Computed values

SrAl2S2Se2 (space group Cccm)
functional: HSE12
calculated E<sub>g</sub>: 4.69 eV

alpha-Ti (space group P6<sub>3</sub>/mmc), uniaxially strained by -1% along [11-20]
functional: r2SCAN+rVV10
atomic volume: 17.1 Å³ per atom
experiment: unstrained Ti (P63/mmc): volume = 17.66 Å³/atom (diffraction)